Calculated properties

Within r2SCAN meta-GGA, NaAg3TiS4 (P-43m) is found to have a computed direct band gap of 2.067 eV.
triclinic Na₄H₄TeS₃ (P1, no. 1) was studied in optB86b-vdW, where its computed direct band gap equals 1.096 eV.
monoclinic NaAsSe₃ (C2/m, no. 12) was studied in HSE06 hybrid DFT, where its computed direct band gap equals 1.948 eV.
cubic Li₆PO₅I (F4̄3m, no. 216) was studied in HSE06 hybrid DFT, where its computed direct band gap equals 6.951 eV.
Within DFT (PBEsol), tetragonal GaInCdTe₄ (I4̄, no. 82) is found to have a computed direct band gap of 0.930 eV.
Within HSE06 hybrid DFT, yttrium monoaluminate perovskite ((001) biaxial strain, ε = -1.6%) is found to have a computed direct band gap of 7.200 eV.
In experiments on AlGa2N3 (alloy, P63mc), the band gap is 4.09 eV (film, photoluminescence peak). Within mBEEF, orthorhombic AlGa₂N₃ (Imm2, no. 44) ((001) biaxial strain, ε = +2%) is found to have a computed direct band gap of 2.793 eV.
When AlN (F-43m) is measured, the smallest direct gap is 5.93 eV (film, spectroscopic ellipsometry). tetragonal aluminium nitride (P4₂/mnm, no. 136) ((110) biaxial strain, ε = +2%) was studied in HSE06 hybrid DFT, where its computed direct band gap equals 4.977 eV.
tetragonal TlMgKF₄ (I4mm, no. 107) was studied in WC, where its computed direct band gap equals 3.953 eV.
SiS2 (Pna21) (+0.75% biaxial strain in the (001) plane) was studied in DFT (PBEsol), where its computed direct band gap equals 3.088 eV.
When SiO2 (P42/mnm) is measured, the optical gap is 8.75 eV (single crystal, 290 K, optical absorption threshold). α-quartz silicon dioxide (P3₂21, no. 154) was studied in N12-SX, where its computed direct band gap equals 8.383 eV.
rhombohedral Zr₃S₃Se₂Te (R3, no. 146) was studied in HSE06+D3(BJ), where its computed direct band gap equals 1.592 eV.
rhombohedral Li₂CsAsBr₆ (R3̄, no. 148) was studied in HSE06 hybrid DFT, where its computed direct band gap equals 3.994 eV.
hexagonal Ca₄N₂ClI (P6̄m2, no. 187) (-2% [112̄0] uniaxial strain) was studied in HSE06 hybrid DFT, where its computed direct band gap equals 3.417 eV, its strain energy equals 3.076 meV atom⁻¹ and its uniaxial stress (+ tensile, − compressive) equals -2.394 GPa.
Within r2SCAN meta-GGA, ZnPbSn2P3Sb (P1) (+0.5% biaxial strain in the (100) plane) is found to have a computed direct band gap of 0.819 eV.
Measurements on unstrained Al2S3 (α, P61) find a band gap of 4.1 eV (300 K). Within HSE06+D3(BJ), Al2S3 (C2/m) (-3% biaxial strain in the (001) plane) is found to have a computed direct band gap of 3.317 eV, a strain energy of 17.00 meV atom⁻¹ and an average in-plane stress (tensile positive) of -4.409 GPa.